First-principles data

Calculations on Nb1 O3 Sr1 (No. 221) (at the lattice parameters of SrFeO₃) with PET-OMat-S (machine-learned potential) yield a bulk modulus B_0 of 314 GPa.
With SevenNet-l3i5 (machine-learned potential), we obtain for C1 Mg2 O1 Sr1 (No. 156) a bulk modulus B_0 of 62 GPa.
With PBEsol, we obtain for ScYAl2O6 (P-3m1) a bulk modulus B_0 of 195 GPa.
Calculations on ZnFeO2 (Pmmm) with PET-OMat-S (machine-learned potential) (remark: doubtful) yield a bulk modulus B_0 of 148 GPa.
With MACE-MPA-0+D3(BJ) (machine-learned potential), we obtain for YLuTa2O8 (P2) a bulk modulus B_0 of 136 GPa.
With PBEsol, we obtain for ZnTe (F-43m) a bulk modulus B_0 of 50 GPa. When it is measured, the bulk modulus is 51 GPa.
Calculations on magnesium silicon arsenide (MgSiAs₂) (No. 33) with PET-OMat-S (machine-learned potential) yield a bulk modulus B_0 of 57 GPa.
With PBE+D3(BJ), we obtain for ordered AlTe₀.₂₅Se₀.₅S₀.₂₅ (No. 156) (at the lattice parameters of Ga₄TeSe₂S) a bulk modulus B_0 of 34 GPa.
With PBE+D3(BJ), we obtain for B3 zinc oxide a bulk modulus B_0 of 136 GPa. Experiment gives ZnO (zincite, P63mc) a bulk modulus of 139.4 GPa (polycrystal, 298 K, adiabatic, 99% dense, ultrasonic interferometry).
With PET-MAD-S 1.6 (machine-learned potential), we obtain for ordered Sn₀.₂Si₀.₈C (No. 156) a bulk modulus B_0 of 196 GPa.
With PBEsol, we obtain for antifluorite beryllium carbide a bulk modulus B_0 of 206 GPa.
With PET-MAD-S 1.6 (machine-learned potential), we obtain for PbZrO3 (Pm-3m) (on the lattice of PbTiO3) a bulk modulus B_0 of 317 GPa. In the lab, unstrained PbZrO3 (orthorhombic perovskite, Pbam) shows a bulk modulus of 154 GPa.
Calculations on titanium (Ti) (No. 225) with PET-MAD-S 1.6 (machine-learned potential) yield a bulk modulus B_0 of 86 GPa. In the lab, Ti (P63/mmc) shows a bulk modulus of 105.1 GPa (isothermal).
Calculations on ordered Cs₀.₅Li₀.₅TaO₃ (No. 225) (2.5 GPa) with PET-OMat-S (machine-learned potential) yield a bulk modulus B_0 of 196 GPa.
Calculations on MgFeGe (P-62m) with SevenNet-0 (machine-learned potential) yield a bulk modulus B_0 of 86 GPa.
Calculations on Co4 Nb1 Si4 Zr1 (No. 12) with MACE-MPA-0 (machine-learned potential) yield a bulk modulus B_0 of 213 GPa.
Calculations on SnPbSi6 (P-42m) (on the lattice of SnGeSi6) with MACE-MPA-0 (machine-learned potential) yield a bulk modulus B_0 of 103 GPa.
With MACE-MPA-0 (machine-learned potential), we obtain for LuTaO4 (Cmmm) a bulk modulus B_0 of 182 GPa.
With SevenNet-l3i5 (machine-learned potential), we obtain for Mn3Pd (Pm-3m) (remark: not the ground state) a bulk modulus B_0 of 303 GPa.
Calculations on Al2 In1 P3 (No. 156) (at the lattice parameters of InAl₂As₃) with PBEsol yield a bulk modulus B_0 of 48 GPa.
Calculations on titanium nitride (TiN) (No. 225) (at the lattice parameters of HfN) with PBE yield a bulk modulus B_0 of 112 GPa. Measurements on unstrained TiN (rock-salt, Fm-3m) find a bulk modulus of 318 GPa.
With PET-MAD-S 1.6 (machine-learned potential), we obtain for Cs2 S4 Si1 (No. 12) a bulk modulus B_0 of 15 GPa.
Calculations on fluorite-type cobalt disilicide (No. 225) with PBEsol yield a bulk modulus B_0 of 195 GPa. Experimentally, CoSi2 (Fm-3m) has a bulk modulus of 158 GPa (298 K, 660 Å film on Si(100), from fitted C11 and C12, Brillouin scattering).
Calculations on K1 Mn1 Sb1 (No. 129) with PBEsol yield a bulk modulus B_0 of 27 GPa.
With SevenNet-0 (machine-learned potential), we obtain for PtNi2Si6 (P-3m1) a bulk modulus B_0 of 157 GPa.
Calculations on platinum (Pt) (No. 225) with PBEsol yield a bulk modulus B_0 of 294 GPa. Experiment gives it a bulk modulus of 277 GPa (isothermal).
With PET-OMat-S (machine-learned potential), we obtain for Mo1 Nb1 O8 V2 (No. 65) (remark: doubtful: it relaxed to a cell whose proportions differ from the given one's by over 8%) a bulk modulus B_0 of 193 GPa.
With MACE-MPA-0 (machine-learned potential), we obtain for HfZr2Cr (Pmmm) a bulk modulus B_0 of 83 GPa.
With r²SCAN, we obtain for anti-rutile dititanium nitride a bulk modulus B_0 of 217 GPa.
Calculations on Cd1 Mn2 Ni1 (No. 123) with PET-OMat-S (machine-learned potential) yield a bulk modulus B_0 of 95 GPa.
Calculations on TaVC2 (P4/mmm) with r²SCAN yield a bulk modulus B_0 of 323 GPa.
With PET-OMAD-S (machine-learned potential), we obtain for Mo1 N6 Ta5 (No. 25) a bulk modulus B_0 of 322 GPa.